Calculated properties

KCu₃Se₂ (space group C2/m) / r2SCAN / magnetic moment per atom: 0.00 Bohr magnetons per atom
KMgP (space group P63/mmc), no spin / r2SCAN / bulk modulus: 31 GPa
CeMoO₃ (space group Pnma) / r²SCAN+U / ρ: 7.10 g/cm³ / E_compound − E_competing phases: -41 meV/atom
Na₂CdO₂ (space group P1̄) / r2SCAN / formation energy from the elements: -1.17 eV per atom
NaPaO₃ (space group Im3̄), temperature: 300 / PET-MAD, anharmonic (SCPH) (on a structure that the potential relaxed and DFT didn't) / minimum static SCPH frequency in the supercell at 300 K with a machine-learning interatomic potential: 47 cm⁻¹ / static-limit frequency of the lowest-lying mode that doubles the unit cell, from SCPH at 300 K with a machine-learned force field: 61 cm⁻¹ / static ω(Γ) of the lowest optical mode, if IR-active, at T = 300 K (SCPH, MLIP): 78 cm⁻¹ / degree of anharmonicity σ at 300 K from SCPH with a machine-learning potential: 0.22 / MLIP-based SCPH lattice vibrational free energy at 300 K: 10.1 meV/atom / temperature above which the structure is dynamically stable by SCPH with a machine-learning interatomic potential: 0.0 K
MnO (space group P1) / r²SCAN+U / atomic volume: 15.2 Å³ per atom [measured: MnO (Fm-3m): volume = 10.97 Å³/atom (diffraction)]
RbAgCl₃ (space group I4/mmm) / r²SCAN+D3 / theoretical band gap E_g: 0.00 eV
Li₂PtGa (space group F4̄3m) / r²SCAN+rVV10 / atomic volume: 13.4 Å³ per atom [measured: volume = 13.97 Å³/atom (diffraction)]
Sr₂VO₃Cl (space group P4/nmm) / r²SCAN+U+rVV10 / ρ: 4.72 g/cm³ / E_compound − E_competing phases: -8 meV/atom
LiCoVO₄ (space group Imma) / r²SCAN+U / site magnetic moment (max.): 2.59 Bohr magnetons / saturation magnetic polarisation J_s: 0.00 T / magnetic energy difference ΔE = E_other − E_FM (lowest-energy other order): -4 meV per magnetic atom
NaAg₂FeF₆ (space group Fm3̄m) / r²SCAN+U / atomic volume: 13.3 Å³ per atom
CrVO2F (space group Cc) / r²SCAN+rVV10 / site magnetic moment (max.): 2.56 Bohr magnetons / saturation magnetic polarisation J_s: 0.17 T / magnetic energy difference ΔE = E_other − E_FM (lowest-energy other order): -46 meV per magnetic atom
CsTlCl₂ (space group Fm3̄m) / r²SCAN+rVV10 / magnetic moment per atom: 0.00 Bohr magnetons per atom
RePN₄ (space group R3̄m) / r²SCAN+rVV10 / theoretical lowest direct bandgap: 1.21 eV
CsTi₂ICl₄ (space group C2/m) / r²SCAN+rVV10 / theoretical band gap E_g: 0.87 eV
Co₃TeO₆ (space group R3) / r²SCAN+U / theoretical lowest direct bandgap: 1.93 eV